DFT results

At the HSE06 level, GaAlInP3 (P3m1) shows a calculated smallest valence-to-conduction band gap at the same k-point of 2.002 eV.
At the HSE06@PBE level, a two-dimensional (2D) nanosheet of Bi<sub>3</sub>SbTe<sub>6</sub> (Cm, #8) (3 layers) shows a calculated smallest valence-to-conduction band gap at the same k-point of 0.640 eV.
According to PBE0@PBE, the (001) surface of cotunnite-type ZrO2 (Pnma) (12.9 Å film) has a calculated smallest valence-to-conduction band gap at the same k-point of 6.044 eV. Experimentally, bulk ZrO2 (monoclinic, P21/c) has a smallest direct gap of 5.3 eV (electron energy loss spectroscopy).
According to r2SCAN+D3(BJ), ordered SnS<sub>0.5</sub>Se<sub>1.5</sub> (P2<sub>1</sub>/m, #11) has a calculated smallest valence-to-conduction band gap at the same k-point of 1.114 eV.